How well do first-principles methods describe Sr2MnWO6 (P21/c)?

### Volume
| source | value | notes |
|---|---|---|
| PBEsol | 12.56 Å³/atom | calculated |
| r2SCAN | 12.85 Å³/atom | calculated |
| HSE06 | 12.91 Å³/atom | calculated |
| PBE | 13.12 Å³/atom | calculated |
| r2SCAN+U+rVV10 | 12.83 Å³/atom | calculated |
| r2SCAN+U | 12.97 Å³/atom | calculated |
| lab | 12.92 Å³/atom | diffraction |

### Curie-Weiss temperature
| source | value | notes |
|---|---|---|
| r2SCAN+U | -56 K | calculated |
| lab | -71 K | double perovskite |

### Highest zone-center phonon (calculated without LO-TO splitting)
| source | value | notes |
|---|---|---|
| r2SCAN+U | 814 cm⁻¹ | calculated |
| lab | 830 cm⁻¹ | powder, Raman |